DFT results

With hybrid DFT (HSE06), we obtain for the orthorhombic OZnZr3(110) surface [Cmcm] (12.9 Å thick film) a theoretical band gap of 0.00 eV.
Calculations on the tetragonal RhSnSr(100) surface [P4/nmm] (13.4 Å thick film) with DFT (PBEsol) yield a theoretical band gap of 0.00 eV.
With HSE12s, we obtain for the monoclinic ClHORb2(010) surface [P2_1/m] (4.4 Å thick film) a theoretical band gap of 4.73 eV.
Calculations on the monoclinic Cl4F2Rb2V(110) surface [C2/m] (16.8 Å thick film) with DFT (r2SCAN) yield a theoretical band gap of 1.12 eV.
Calculations on the orthorhombic CMo2(001) surface [Pnnm] (10.5 Å thick film) with hybrid DFT (HSE06) yield a theoretical band gap of 0.00 eV. Experimentally, bulk MoC0.5 (alloy, β, hexagonal, P63/mmc) has a band gap of 0 eV (a metal, no gap).
Calculations on FeSi2 [P4/mmm] with HISS yield a theoretical band gap of 0.00 eV. Measurements on FeSi2 (β, orthorhombic, Cmce) find a band gap of 0.87 eV (298 K, direct).
With DFT-LDA, we obtain for tetragonal AsBaBiCu [P4/nmm] a theoretical band gap of 0.00 eV.
With BLYP, we obtain for the tetragonal CaNiRuSi2(100) surface [I-4m2] (4.0 Å thick film) a theoretical band gap of 0.00 eV.
Calculations on the orthorhombic Al2O5V(001) surface [Cmcm] (14.3 Å thick film) with hybrid DFT (HSE06) (remark: doubtful) yield a theoretical band gap of 1.76 eV.
Calculations on the monoclinic GaIn2P2Sb(010) surface [Cm] (6.3 Å thick film) with HSE12s yield a theoretical band gap of 0.89 eV.
With hybrid DFT (HSE06), we obtain for Ruddlesden-Popper Ba2O4Zr [I4/mmm] a theoretical band gap of 4.62 eV.
Calculations on monoclinic AuCu3Ga4Sc4 [Pm] with TM yield a theoretical band gap of 0.00 eV.
Calculations on rhombohedral S3Si2 [R-3] with GW (G0W0 from HSE06) yield a theoretical band gap of 1.51 eV.
Calculations on the NiAs-type ScTe(11-20) surface (6.1 Å thick film) with hybrid DFT (HSE06) yield a theoretical band gap of 0.00 eV.
Calculations on the tetragonal Cu2GeMgSe4(100) surface [I-42m] (14.3 Å thick film) with DFT (r2SCAN) yield a theoretical band gap of 0.73 eV.
With vdW-DF2, we obtain for the orthorhombic Cu5Ni(010) surface [Amm2] (5.0 Å thick film) a theoretical band gap of 0.00 eV.
With DFT (PBEsol), we obtain for the hexagonal AuPSr(11-20) surface [P6_3/mmc] (6.5 Å thick film) a theoretical band gap of 0.00 eV.
Calculations on the triclinic Cu3Nb2O8(010) surface [P-1] (4.8 Å thick film) with DFT (PBEsol) (remark: not the ground state) yield a theoretical band gap of 0.32 eV. In experiments on Cu3Nb2O8 (P-1), the band gap is 2.5 eV (film, 145 nm, 295 K, UV-vis absorption edge).
Calculations on cubic BNi6Y2 [Fm-3m] with hybrid DFT (HSE06) yield a theoretical band gap of 0.00 eV.
With hybrid DFT (HSE06), we obtain for a nanosheet of monoclinic Fe2NbTe3 [P2_1/m] (1L nanosheet) a theoretical band gap of 0.00 eV.
Calculations on hexagonal BaS [P6_3/mmc] with DFT (PBEsol) yield a theoretical band gap of 1.80 eV. Experiment gives BaS (Fm-3m) a band gap of 3.88 eV.
With HSE12, we obtain for cubic FeSSe [P2_13] a theoretical band gap of 2.89 eV.
Calculations on tetragonal CrNi2Rh [P4/mmm] with DFT-LDA yield a theoretical band gap of 0.00 eV.
Calculations on Hg3Mg6SeS5Te3 [P31m] with hybrid DFT (HSE06) yield a theoretical band gap of 1.00 eV.
With DFT (PBEsol), we obtain for the orthorhombic Cr3V(001) surface [Cmcm] (8.1 Å thick film) a theoretical band gap of 0.00 eV.
Calculations on trigonal Al5InSb6 [P31m] with PBEsol0 yield a theoretical band gap of 2.13 eV.
With hybrid DFT (HSE06), we obtain for orthorhombic AgAl2SiSr [Imm2] a theoretical band gap of 0.00 eV.
With hybrid DFT (HSE06), we obtain for the orthorhombic F3Li2Rb(100) surface [Immm] (7.7 Å thick film) a theoretical band gap of 7.51 eV.
Calculations on the (101) surface of Ca4InSb [P4/mmm] (8.6 Å film) with hybrid DFT (HSE06) yield a theoretical band gap of 0.43 eV.
With HISS, we obtain for the tetragonal SbTi3(101) surface [I4/mcm] (11.6 Å thick film) a theoretical band gap of 0.00 eV. As measured, bulk SbTi3 (A15, Pm-3n) has a band gap of 0 eV (a metal, no gap).
Calculations on Ta2Nb9 [C2/m] with r²SCAN+SOC yield a theoretical band gap of 0.00 eV.
Calculations on monoclinic NbTe6Ti2 [C2/m] with rVV10 yield a theoretical band gap of 0.00 eV.